{"formula": "CuPbAsO₄", "sg": "P1̄", "xc": "r2SCAN", "V/N [Å3/atom]": 15.3}
{"formula": "LiNdSn2O6", "sg": "Pmc21", "xc": "r2SCAN", "V/N [Å3/atom]": 12.3}
{"formula": "rubidium lanthanum oxide RbLaO₂", "sg": "R3̄m", "xc": "r2SCAN", "V/N [Å3/atom]": 19.8, "experiment": "volume = 19.82 Å³/atom (diffraction)"}
{"formula": "CaGa4O7", "sg": "C2/c", "xc": "r2SCAN", "V/N [Å3/atom]": 13.5, "experiment": "volume = 13.36 Å³/atom (diffraction)"}
{"formula": "PdSeS", "sg": "P2₁2₁2₁", "xc": "r²SCAN+rVV10", "V/N [Å3/atom]": 20.6}
{"formula": "scandium gallium silicide Sc₄Ga₃Si", "sg": "Pmm2", "xc": "r2SCAN", "V/N [Å3/atom]": 19.4}
{"formula": "Mn2FeGe3", "sg": "P3", "xc": "r2SCAN", "V/N [Å3/atom]": 13.8}
{"formula": "SrMg₂P₂O₈", "sg": "P3̄", "case": "NSP calculation", "xc": "PBE0", "V/N [Å3/atom]": 14.4}
{"formula": "titanium sulfide Ti₇S₁₂", "sg": "P1̄", "xc": "r2SCAN", "V/N [Å3/atom]": 18.6}
{"formula": "GaSb₂Te", "sg": "P4/mmm", "xc": "r²SCAN+rVV10", "V/N [Å3/atom]": 27.3}
{"formula": "barium zinc oxide BaZn₂O₃", "sg": "Immm", "xc": "PBEsol", "V/N [Å3/atom]": 13.1}
{"formula": "mercury zinc telluride HgZn₂Te₃", "sg": "Cc", "xc": "r²SCAN+rVV10", "V/N [Å3/atom]": 30.2}